W9FeAl (P4/nmm, no. 129) by r²SCAN → net moment 0.0 μB per atom
NaSrSn3GeAs4 (R3m, no. 160) by r2SCAN+rVV10 → density 5.47 g/cm³, energy above competing phases 41 meV/atom, cohesive energy 3.42 eV/atom, states at Fermi level 0.15 per eV per atom
rhodium orthovanadate (Cmcm, no. 63) by HSE06 → calculated band gap 2.2 eV
Pt3Cu6Ge (Cmmm, no. 65) by r2SCAN+rVV10 → energy of formation -0.2 eV per atom
Al2CO (I-42d) by r²SCAN → volume 11 Å³ per atom
titanium pyroarsenate (P21/c, no. 14) by r²SCAN → net moment 0.0 μB per atom
Zr5Si3C (P63/mcm, no. 193) by r²SCAN → volume 17 Å³ per atom
Zr4W3Mo3Re2 (R-3m) by r²SCAN → density 12.03 g/cm³, energy above competing phases -1 meV/atom, cohesive energy 6.78 eV/atom, states at Fermi level 0.45 per eV per atom
Pt2Cu (P-3m1), (0001) surface by r2SCAN+rVV10 → work function 5.7 eV
KBa3(CN2)(N3)F4 (Cmme, no. 67) by r2SCAN+rVV10 → bulk modulus 45 GPa
Ti3B8O6N8 (P-1, no. 2) by r²SCAN → energy of formation -2.0 eV per atom
chalcopyrite silver aluminum diselenide by r2SCAN+rVV10 → volume 24 Å³ per atom [experiment: volume = 23.83 Å³/atom (diffraction)]
Zr5B4As2N2 (P-3m1) by r²SCAN → energy of formation -1.1 eV per atom
Ac2FeGaO6 (C2/m) by HSE06 → volume 12 Å³ per atom
Zr2W3Si (P63/mmc) by r²SCAN → energy of formation -0.3 eV per atom
MgCuGa2 (0 1 0) surface (Cmcm, no. 63), slab: large by r²SCAN → adsorption energy of C by r2SCAN 2.73 eV, adsorption energy of CO by r2SCAN -0.61 eV, adsorption energy of C less that of CO by r2SCAN 3.33 eV
CsTa25Te6Se4 (P4) by r2SCAN+rVV10 → net moment 0.0 μB per atom
RbSnGeSiP3 (I4/m, no. 87) by r2SCAN+rVV10 → bulk modulus 15 GPa
Ti2Cu2GeSi (1 2 0) surface (Pmn21, no. 31) by r²SCAN → work function 4.6 eV
Hf7B10N2 (P-6m2, no. 187) by PBEsol → bulk modulus 266 GPa
Ca3LaAs3 (R3c, no. 161), H_i by the study of a defect (r2SCAN+rVV10, against HSE06's band edges) → defect's formation energy in mid-gap, under the growth that favours it 1.11 eV
aluminium tetraoxycarbide (I-4, no. 82) by r²SCAN → volume 12 Å³ per atom [experiment: Al4CO4 (Cmc21): volume = 12.46 Å³/atom (diffraction)]
Ni3Pd2Si5 (P21/c, no. 14) by r²SCAN → volume 13 Å³ per atom
V2Mo2O11 (Cc), interstitial Cu by r²SCAN → volume that one added Cu atom takes up 23.5 Å³, change of the cell's net moment with one Cu atom added 1.08 μB